Computed values

| Compound | Space group | Case | Method | Remark | Result | experiment |
|---|---|---|---|---|---|---|
| zinc-blende CuCl | F-43m | -1% uniaxial strain along [001] | GFN1-xTB (tight binding) | - | volume per atom 20.9 A^3/atom | unstrained CuCl (F-43m): volume 19.90 Å³/atom (diffraction) |
| ordered Zr0.5Ti0.5Si | Pmn21, no. 31 | under 5 GPa pressure | PBE | - | volume per atom 15.8 A^3/atom | - |
| MnRu2Sr6O12 | C2/m, no. 12 | - | PBE+U | - | E_f -2.59 eV atom⁻¹ | - |
| ordered Hf0.5Ti0.5O2 | Pc, no. 7 | +1% (001) biaxial strain | revPBE | doubtful: the k-points may have missed a band edge, or a crossing of bands | calculated band gap E_g 2.84 eV | Hf0.5Ti0.5O2 (orthorhombic, Pbcn): optical gap 3.42 eV (film, as deposited, indirect allowed transition, XPS Hf:Ti 0.48:0.52, optical absorption) |
| LuAP (LuAlO3) | Imma, no. 74 | +1.5% [100]/[010] shear strain | PBEsol | - | effective mass of electrons 0.61 m₀ | - |
| Ga3Sb2As | Imm2, no. 44 | - | PBE | - | density 5.241 g/cm³; mean nearest-neighbour distance 2.564 angstrom; cell parameter a 4.295 angstrom; lattice parameter b 12.86 angstrom; cell parameter along the c axis 6.051 angstrom; average distance from the Sb site to its 4 nearest neighbors 2.679 angstrom | - |
| TiMo2N3 | P-6m2, no. 187 | - | PBE | - | calculated band gap E_g 0.00 eV | - |
| Ga5CoTi | P4/mmm, no. 123 | under 12 GPa pressure | CHGNet 0.3.0 (machine-learned potential) | - | volume per atom 14.0 A^3/atom | - |
| ordered Ga0.5Al0.5N | P3m1, no. 156 | -0.8% (0001) biaxial strain | PET-OMat-S (machine-learned potential) | - | E_strained − E_unstrained 1.855 meV atom⁻¹; average in-plane normal stress (+ tensile, − compressive) -3.443 GPa | - |
| GeSi2O6 | C2 | -2.4% biaxial strain in the (001) plane | PBEsol | - | calculated minimum vertical band gap 4.929 eV | - |
| K2HF | P4/mmm, no. 123 | +1% (110) biaxial strain | PBEsol | - | calculated band gap E_g 3.85 eV | - |
| GaAl2P3 | Cc, no. 9 | +3% (001) biaxial strain, out-of-plane dimension fixed | PET-MAD-S 1.6 (machine-learned potential) | - | E_strained − E_unstrained 21.33 meV atom⁻¹; average in-plane normal stress (+ tensile, − compressive) 5.270 GPa | - |
| BiAuHg2 | F-43m, no. 216 | under 6 GPa pressure | PW91 | - | DOS near E_F (about ±0.2 eV) 0.471 states/eV per atom; mean Fermi speed 8.242 10⁵ m/s | - |
| D023 ZrAl3 | I4/mmm | - | LDA (VWN) | - | calculated band gap E_g 0.00 eV | band gap 0 eV (tetragonal, a metal, no gap) |
| AuLiSb | P4222, no. 93 | - | PBEsol | - | DOS near E_F (about ±0.4 eV) 0.398 states/eV per atom; energy relative to the ordered F-43m structure 95.95 meV atom⁻¹ | - |
| MoNbN2 | P-3m1, no. 164 | uniaxial [0001] strain of +3% | PBE | - | DOS near E_F (about ±0.2 eV) 0.425 states/eV per atom; uniaxial stress (tension positive) 19.51 GPa | - |
| LiMn2S4 | Fd-3m | -1.5% uniaxial strain along [110] | SevenNet-0 (machine-learned potential) | - | volume per atom 17.0 A^3/atom | - |
| willemite-II silicon nitride | - | uniaxial [001] strain of +2.4% | GFN1-xTB (tight binding) | - | calculated band gap E_g 4.51 eV | unstrained Si3N4 (amorphous): band gap 5.0 eV (stoichiometric) |
| Sn2NbS6 | P-3m1, no. 164 | under 6 GPa pressure | LDA | - | DOS near E_F (about ±0.2 eV) 0.258 states/eV per atom | - |
| Mg2PCl | R3m, no. 160 | +2.4% (0001) biaxial strain | LDA | doubtful: the gap is so narrow that the bands may be crossed or inverted | calculated band gap E_g 0.10 eV | - |
| ordered AlTe0.25Se0.5S0.25 | - | two-dimensional crystal, uniaxial strain of +4% in the sheet plane, transverse to the shortest primitive vector | PBEsol+D3 | - | effective mass of electrons 0.52 m₀ | - |
| SnS | - | sheet | PBE | - | ionization potential 4.63 eV | - |
| Hf2CaPbO6 | P4/mmm, no. 123 | - | PBEsol | - | volume per atom 13.6 A^3/atom | - |
| Al2YScO6 | P-3m1, no. 164 | under 10 GPa pressure | HSE06 | - | calculated band gap E_g 5.84 eV | - |
| ordered In0.5Ga0.5Sb | Cm, no. 8 | +2.4% (100) biaxial strain, out-of-plane dimension fixed | PBEsol | - | E_strained − E_unstrained 11.77 meV atom⁻¹; average in-plane normal stress (+ tensile, − compressive) 2.427 GPa | - |
| hafnium indium carbide MAX phase | P63/mmc, no. 194 | uniaxial [1-100] strain of +1.2% | SevenNet-0 (machine-learned potential) | - | E_strained − E_unstrained 1.128 meV atom⁻¹; uniaxial stress (tension positive) 1.681 GPa | - |
| ordered LiTa0.5Nb0.5O3 | R-3, no. 148 | - | PBE | doubtful: it includes the strain energy of another functional's geometry | E_f -2.65 eV atom⁻¹ | - |
| GaSc2YN4 | C2/m, no. 12 | uniaxial [001] strain of -3.6% | PBEsol | - | E_strained − E_unstrained 15.29 meV atom⁻¹; uniaxial stress (tension positive) -12.46 GPa | - |
| ordered Zr0.5Ti0.5S1.5Se0.5 | P3m1, no. 156 | +3.6% [1-100]/[0001] shear strain | HSE06 | - | calculated minimum vertical band gap 0.951 eV | - |
| ordered Sc0.8Ga0.2N | R-3m, no. 166 | - | LDA | - | calculated band gap E_g 0.22 eV | - |
| dihafnium nitride (Hf2N) | P42/mnm, no. 136 | - | r2SCAN | - | density 13.47 g/cm³; mean nearest-neighbour distance 2.220 angstrom; cell parameter a 5.314 angstrom; cell parameter along the c axis 3.240 angstrom; average distance from the Hf site to its 3 nearest neighbors 2.229 angstrom | - |
| Sr2NaO6I | Fm-3m, no. 225 | - | PBEsol | doubtful | m_h* (harmonic average over directions) 1.409 m₀ | - |